Simulation summary

SnCs2GeI6 in Fm-3m
functional: HSE06
calculated minimum vertical gap between the valence and conduction bands: 0.62 eV
expt.: SnCs2GeI6 (alloy, R3m): band gap = 1.5 eV (film, optical absorption)

SrBaS2 in P4/mmm
functional: r2SCANh
calculated minimum vertical gap between the valence and conduction bands: 3.26 eV
theoretical density: 3.94 g/cm3

NaSbF6 in R-3
functional: r2SCAN
calculated minimum vertical gap between the valence and conduction bands: 6.33 eV

Th2NaO3F3 in P3
functional: HSE06
calculated minimum vertical gap between the valence and conduction bands: 6.04 eV

potassium fluoroberyllate in Pnma
functional: r2SCAN0
calculated minimum vertical gap between the valence and conduction bands: 10.81 eV
theoretical density: 2.74 g/cm3
energy relative to competing phases: -33 meV/atom

KNaTa2O6 in R3
functional: HSE06
calculated minimum vertical gap between the valence and conduction bands: 6.30 eV

barium nickel fluoride in Cmc21
functional: r2SCAN+U
calculated minimum vertical gap between the valence and conduction bands: 4.99 eV

PtLa6I10 in P-1
functional: HSE06
calculated minimum vertical gap between the valence and conduction bands: 0.65 eV

AuAcTe in Pnma
functional: HSE06
calculated minimum vertical gap between the valence and conduction bands: 0.65 eV

K2NaScAs2 in Ibam
functional: HSEsol
calculated minimum vertical gap between the valence and conduction bands: 2.03 eV
theoretical density: 2.85 g/cm3
energy relative to competing phases: -39 meV/atom

Al2ZnRbP3 in P42/mmc
functional: HSE06
calculated minimum vertical gap between the valence and conduction bands: 1.31 eV

CsFeF4 in P4/mmm
functional: HSE06
calculated minimum vertical gap between the valence and conduction bands: 4.96 eV
theoretical density: 4.25 g/cm3

CsRb2As in Fm-3m
functional: HSE06
calculated minimum vertical gap between the valence and conduction bands: 1.64 eV

Li4CuAlSe4 in P21
functional: HSE06
calculated minimum vertical gap between the valence and conduction bands: 3.37 eV

ScTeCl in Pmmn
functional: HSE06
calculated minimum vertical gap between the valence and conduction bands: 1.37 eV

YPb2AgSe4 in C2/m
functional: r2SCAN+rVV10
calculated minimum vertical gap between the valence and conduction bands: 1.51 eV

barium zinc fluoride in Cmc21
functional: r2SCAN
calculated minimum vertical gap between the valence and conduction bands: 5.44 eV

CuMnP2O8 in P-1
functional: r2SCAN
calculated minimum vertical gap between the valence and conduction bands: 1.08 eV

PdAcSb in F-43m
functional: r2SCAN+rVV10
calculated minimum vertical gap between the valence and conduction bands: 1.01 eV

SrTl2O2 in P-3m1
functional: HSE06
calculated minimum vertical gap between the valence and conduction bands: 2.65 eV

CaZnC2O6 in R32
functional: HSE06
calculated minimum vertical gap between the valence and conduction bands: 6.34 eV

Zr6CrI12 in R-3
functional: HSE06
calculated minimum vertical gap between the valence and conduction bands: 1.62 eV

InFeZn2O5 in P63/mmc
functional: r2SCAN+U
calculated minimum vertical gap between the valence and conduction bands: 2.04 eV

Be2AsI in Pmmn
functional: HSE06
calculated minimum vertical gap between the valence and conduction bands: 1.74 eV

PtLiCsSe3 in P63/mmc
functional: HSE06
calculated minimum vertical gap between the valence and conduction bands: 1.65 eV

NbAcBa2O6 in P21
functional: HSE06
calculated minimum vertical gap between the valence and conduction bands: 5.07 eV

CuCrO5P in C2/c
functional: PBE+U
calculated minimum vertical gap between the valence and conduction bands: 0.48 eV

CsSmCdSe3 in Cmcm
functional: HSE06
remark: 4f levels left out
calculated minimum vertical gap between the valence and conduction bands: 3.03 eV
expt.: band gap = 2.47 eV (single crystal, (010) face)

silicon pyrophosphate in P63/m
functional: HSE06
calculated minimum vertical gap between the valence and conduction bands: 8.19 eV

elpasolite cesium sodium yttrium fluoride
functional: r2SCAN0
calculated minimum vertical gap between the valence and conduction bands: 10.67 eV
theoretical density: 4.49 g/cm3
energy relative to competing phases: -21 meV/atom

MgYCsTe3 in Cmcm
functional: HSE06
calculated minimum vertical gap between the valence and conduction bands: 2.52 eV

Cu8Na2Se5 in C2
functional: HSE06
calculated minimum vertical gap between the valence and conduction bands: 0.95 eV
theoretical density: 5.78 g/cm3
energy relative to competing phases: 36 meV/atom